First-principles data

r²SCAN predicts that cubic FeNbTe (space group F-43m) has an atomic volume of 17.6 Å3/atom.

r²SCAN gives Ca3MnGe4As2 (space group P-3m1) a net magnetic moment μ of 0.00 μB per atom.

r²SCAN gives rhombohedral K3Cu2F9 (space group R-3c) a formation enthalpy of -2.33 eV atom⁻¹.

r²SCAN+rVV10 gives hexagonal Zr2W3N6 (space group P6_3/mcm) a density ρ of 11.02 g/cm^3, a cohesive energy per atom of 7.07 eV atom⁻¹ and a density of states at the Fermi energy of 0.236 per eV per atom.

HSE06 gives triclinic La12Cu5Si3BSe12S16 (space group P1) a computed band gap of 2.47 eV.

r²SCAN gives monoclinic Sr4Sb2O9 (space group P2_1/c) a shear modulus of 56 GPa and a Young's modulus (Y) of 145 GPa.

PBEsol predicts that rhombohedral TaMn2C2 (space group R-3m) has a net magnetic moment μ of 0.71 μB per atom.

r²SCAN+DMFT at 600 K with a fixed double counting, paramagnetic predicts that orthorhombic TiFeAl (space group Imma) (double counting: fixed, bands: r2scan, kelvin: 600) has an energy gap from paramagnetic DMFT of 0.0 eV, a largest long-lived local moment of the paramagnet along a single axis from dynamical mean-field theory of 0.80 μB and a largest instantaneous local magnetic moment along one axis from DMFT of 1.91 μB.

r²SCAN gives K2SnSi3O9 (space group R3) an atomic volume of 14.7 Å3/atom. Experimentally, K2SnSi3O9 (P63/m) has a volume of 13.75 Å³/atom (diffraction).

r²SCAN gives the (120) surface of CdZnS2 (space group Pmc21) an E_surf of 0.45 J/m2.

r²SCAN gives tetragonal ReFe16Al34 (space group I4/m) an atomic volume of 12.8 Å3/atom.

r²SCAN predicts that tetragonal Nb4O5 (space group P4_2/nmc) has a computed band gap of 0.30 eV.

r²SCAN predicts that hexagonal Zr2Ge (space group P6_222) has an atomic volume of 20.1 Å3/atom.

r²SCAN gives the (102) surface of Pd2PtCuHg2 (space group P4mm) an E_surf of 1.18 J/m2.

r²SCAN gives trigonal Ca4Y2Mn3Al9 (space group P-3m1) (remark: the magnetic order is undecided) a maximum magnetic moment on an individual atom of 3.80 μB, a J_s of 0.11 T, an absolute spin polarisation at the Fermi level of 37 % and an energy by which FM order is favored over the best competing order of -13 meV per magnetic atom.

r²SCAN gives cubic PdAgGa2 (space group F-43m) a density ρ of 9.10 g/cm^3, an energy above the convex hull of competing phases of 228 meV/atom, a cohesive energy per atom of 3.28 eV atom⁻¹ and a density of states at the Fermi energy of 0.21 per eV per atom.

r²SCAN predicts that rhombohedral Fe5Pt2 (space group R-3m) has a formation enthalpy of -0.19 eV atom⁻¹.

r²SCAN predicts that trigonal HfZr2C (space group P-31m) has a net magnetic moment μ of 0.00 μB per atom.

r²SCAN predicts that tetragonal LiSc2CuGaH (space group P4/nmm) has an atomic volume of 14.9 Å3/atom.

HSE06 gives cubic cobalt(II) oxide (space group Fm-3m) a formation enthalpy of -1.46 eV atom⁻¹. In the lab, CoO (Fm-3m) shows a formation enthalpy of -237.9 kJ/mol, or -1.233 eV/atom.

r²SCAN gives rhombohedral Ba2NiIrO6(01-12) surface (space group R-3m) an E_surf of 0.95 J/m2.

r²SCAN predicts that rhombohedral Cu6WO6F6 (space group R-3) has a bulk modulus K of 78 GPa.

HSE06 predicts that LaRuSiO5 (space group P-1) has a computed minimum vertical gap between the valence and conduction bands of 1.30 eV and a density ρ of 5.93 g/cm^3.

r²SCAN gives hexagonal Y2MnCo8Cu (space group P-6m2) a shear modulus of 48 GPa and a Young's modulus (Y) of 129 GPa.